Computed values

Zr-Mo-Zn compound ZrMoZn₆ in P4/mmm by PBEsol → density of states within about 0.2 eV of the Fermi level 0.651 states/eV per atom, shear modulus (Hill average) 29.62 GPa, Young's modulus (Hill average) 81.99 GPa, elastic constant C11 168.8 GPa, elastic constant C12 109.9 GPa, elastic constant C13 94.15 GPa
PoTeSe₄ in P2/m by PET-MAD-S 1.6+D3(BJ) (machine-learned potential) → formation energy -0.1 eV/atom
cesium thorium bromide (Cs₂ThBr₆) in P-3m1 by PBEsol → volume 38 Å³/atom
hafnium magnesium boride (HfMgB₄) in P6/mmm, 2 + 2 superlattice by HSE06 (remark: doubtful: it includes the strain energy of another functional's geometry) → formation energy -0.6 eV/atom
LuCo2Ge2 in I4/mmm, -3% uniaxial strain along [001] by MS-B86bl → calculated band gap 0.0 eV
ordered HgSe₀.₇₅S₀.₂₅ in Amm2 by r²SCAN → volume 30 Å³/atom
AsSe₂ in C2/m by LDA → volume 24 Å³/atom
strontium tantalum oxide (SrTa₂O₆) in P-31m by evGW0@PBEsol → calculated band gap 6.6 eV [observed: SrTa2O6 (Pnma): band gap = 4.4 eV (powder, diffuse-reflection absorption spectroscopy)]